{"formula": "laurite (RuS2)", "case": "at a pressure of 3 GPa", "xc": "GGA-PBEsol", "volume per atom [Å³ per atom]": 14.3, "expt.": "RuS2 (Pa-3) at ambient pressure: volume 14.72 Å³/atom (diffraction)"}
{"formula": "Pb2SSe", "sg": "R3m", "xc": "GGA-PBE", "remark": "doubtful", "cell length a [Å]": 4.265, "unit cell dimension c [Å]": 28.36}
{"formula": "FeLa2BiO6", "sg": "R-3", "xc": "GGA-PBEsol", "volume per atom [Å³ per atom]": 14.3}
{"formula": "rhombohedral BaO3Ti", "case": "uniaxial strain ε = +0.8% along [0001]", "xc": "GLLB-SC", "remark": "doubtful", "harmonic mean of the directional hole effective masses [m_e]": 1.523}
{"formula": "ScBi2FeO6", "sg": "R3", "case": "-2% biaxial strain in the (0001) plane", "xc": "GGA-PBE", "net magnetic moment μ [μB per atom]": 0.50}
{"formula": "Fe2O3", "sg": "R-3c", "case": "uniaxial strain ε = -3% along [0001]", "xc": "GGA-PBE", "net magnetic moment μ [μB per atom]": 0.40, "expt.": "unstrained Fe2O3 (α (hematite), R-3c): saturation moment per atom 0.002 μB (in a saturating field, along perpendicular to [111], weak ferromagnetic moment of canted antiferromagnet)"}
{"formula": "TiMoN2", "sg": "P4/mmm", "xc": "PET-OMAD-S (machine-learned potential)", "stiffness matrix element C44 [GPa]": 77.28, "Poisson's ratio (Voigt–Reuss–Hill average)": 0.328, "polycrystalline longitudinal sound velocity [km s⁻¹]": 7.805, "transverse sound velocity v_t of the polycrystalline aggregate [km s⁻¹]": 3.947, "Debye temperature from elastic constants [K]": 620.4}
{"formula": "MnSe2Zn", "sg": "P3m1", "xc": "GGA-PBE", "highest spin moment of any atom [Bohr magnetons]": 4.744}